Formula, Symmetry, Case, Theory, Remark, Result, measured
open-framework Si (Si24), -, uniaxial strain ε = +1.6% along [001], r²SCAN, -, orientationally averaged effective hole mass (harmonic average) 0.294 m_e; E(ε) − E(0) 2.374 meV/atom; tension-positive uniaxial stress 2.195 GPa, "unstrained Si (diamond, Fd-3m): hole mass = 0.5 m_e (298 K)"
CsAuTeSe2, "C2/c, #15", -, PET-OMat-S+D3(BJ) (machine-learned potential), -, polycrystalline shear modulus in the Voigt-Reuss-Hill approximation 10.02 GPa; Young's modulus (Voigt–Reuss–Hill average) 25.30 GPa; Hill-averaged Poisson ratio 0.262; polycrystalline longitudinal sound velocity 2.223 km/s; v_t (polycrystal) 1.262 km/s; elastic Debye temperature θ_D 130.9 K, -
PbGe3, "P-4m2, #115", biaxially strained by -0.5% in the (110) plane, GGA-PBEsol, -, V/N 26.8 Å3/atom, -
AuCu3-type NpGa3, -, -, r²SCAN, -, net magnetization 0.00 Bohr magnetons per atom, -
SrB2S4, R-3, -, PET-MAD-S 1.6 (machine-learned potential), -, polycrystalline shear modulus in the Voigt-Reuss-Hill approximation 10.64 GPa; Young's modulus (Voigt–Reuss–Hill average) 28.49 GPa; single-crystal elastic constant C11 77.43 GPa; single-crystal elastic constant C12 37.37 GPa; single-crystal elastic constant C13 11.21 GPa; single-crystal elastic constant C33 30.94 GPa, -
Cd4MgHgBe2Te8, Imm2, +2.4% shear strain between [001] and [010], GGA-PBEsol, -, calculated bandgap 0.85 eV, -
RuCoNi2, "Imm2, #44", uniaxial strain ε = +1.5% along [001], r²SCAN, -, net magnetization 1.01 Bohr magnetons per atom, -
Ge3SiC2, Imm2, -, GGA-PBEsol, -, V/N 15.4 Å3/atom, -
Cr7Ge, "Pm-3, #200", "(111)-plane biaxial strain: +2%, cell clamped out of plane", mBEEF, -, calculated bandgap 0.00 eV, -
BaAl2TiO6, "I-42m, #121", -, LAK, doubtful: it includes the strain energy of another functional's geometry, enthalpy of formation -2.97 eV/atom, -
Ni2B, "P63/mmc, #194", -, GGA-PBEsol, -, enthalpy of formation -0.14 eV/atom, "Ni2B (tetragonal, I4/mcm): formation enthalpy = -63.8 kJ/mol (298 K)"
RbKHgSb, "F-43m, #216", -, WC, doubtful: it includes the strain energy of another functional's geometry, enthalpy of formation -0.32 eV/atom, -
ZrSc2Pt3Zn3, "Amm2, #38", -, PET-OMAD-S (machine-learned potential), -, V/N 16.9 Å3/atom, -
Sc4AuAg2Cd, "R-3m, #166", -, HSE, -, calculated bandgap 0.00 eV, -
CrFe3, "Pmmn, #59", -, r²SCAN, -, bulk modulus B_0 310 GPa, -
CeCu2BiO2Se2, P4mm, -, GGA-PBEsol, -, net magnetization 0.11 Bohr magnetons per atom, -
K2AgBr7, I4/mmm, -, HSE, -, calculated minimum direct band gap 1.278 eV; orientationally averaged effective hole mass (harmonic average) 0.508 m_e, -
beta-MnO2, P42/mnm, -0.75% biaxial strain in the (001) plane, r²SCAN, -, largest local spin magnetic moment μ_spin 2.392 Bohr magnetons; E(ε) − E(0) 1.535 meV/atom; mean in-plane stress (negative in compression) -3.625 GPa, unstrained MnO2 (P42/mnm): ordered moment = 2.34 μB (for Mn)
Li6TaBiO8, "Fmm2, #42", uniaxial strain ε = -1% along [010], r2SCAN+SOC, -, E(ε) − E(0) 0.435 meV/atom; tension-positive uniaxial stress -1.465 GPa, -
Cu2MnHfS4, I-42m, +1% biaxial strain in the (010) plane, LC-ωPBE, -, largest local spin magnetic moment μ_spin 4.483 Bohr magnetons, -
BaPd2As2, C2/m, at 3 GPa, LDA, doubtful: it includes the strain energy of another functional's geometry, enthalpy relative to the I4/mmm phase -27.45 meV/atom, -
Pu2Pt2Ga, "P4/mbm, #127", -, GGA-PBEsol, not the ground state, minimum optical phonon frequency ω_min at the Γ point (imaginary modes negative) 37.64 cm-1, -
KBiHf2O6, Amm2, -, HSE06@PBE, -, calculated bandgap 5.18 eV, -
Mn5FePt2Ni8, "P-1, #2", "(001)-plane biaxial strain: -3%, cell clamped out of plane", SevenNet-l3i5 (machine-learned potential), -, E(ε) − E(0) 21.48 meV/atom; mean in-plane stress (negative in compression) -10.38 GPa, -